## fcc nickel
LDA results
elastic constant C12: 213.3 GPa
elastic constant C44: 156.7 GPa
largest spin moment on one atom: 0.618 μB
Poisson's ratio (Hill average): 0.310
longitudinal speed of sound in a polycrystal: 6.508 km/s
transverse speed of sound in a polycrystal: 3.415 km/s
expt.: C12 153 GPa (fcc, 300 K), C44 123.5 GPa (fcc, single crystal, 300 K), ordered moment 0.6 μB (for Ni, reduced to saturation at 0 K), Poisson's ratio 0.31 (293 K), longitudinal speed of sound 5.63 km/s (polycrystal, 293 K), transverse speed of sound 2.98 km/s (polycrystal, ultrasonic)

## cobalt (Co) (Fm-3m, #225)
r2SCAN results
elastic constant C12: 178.1 GPa
elastic constant C44: 171.6 GPa
largest spin moment on one atom: 1.871 μB
Poisson's ratio (Hill average): 0.280
longitudinal speed of sound in a polycrystal: 6.363 km/s
transverse speed of sound in a polycrystal: 3.516 km/s
expt.: C12 160 GPa (298 K), C44 92 GPa (298 K), Poisson's ratio 0.337 (β (fcc), 298 K); Co (P63/mmc): longitudinal speed of sound 5.73 km/s (polycrystal); Co (cubic close-packed (fcc), nanocrystalline, Fm-3m): ordered moment 1.8 μB (film, 21.6 nm, for Co, 300 K, SQUID magnetometry); Co (hcp, P63/mmc): transverse speed of sound 3037 m/s, or 3.037 km/s (polycrystal)

## alpha-iron
PBEsol results
elastic constant C12: 176.0 GPa
elastic constant C44: 128.3 GPa
largest spin moment on one atom: 2.157 μB
Poisson's ratio (Hill average): 0.303
longitudinal speed of sound in a polycrystal: 6.537 km/s
transverse speed of sound in a polycrystal: 3.478 km/s
expt.: C12 140 GPa (α, 298 K), C44 118 GPa (single crystal, 300 K), ordered moment 2.175 μB (α, for Fe, 300 K, spin moment), Poisson's ratio 0.28 (α, 293 K), longitudinal speed of sound 5900 m/s (typical value), transverse speed of sound 3226 m/s (bcc, polycrystal)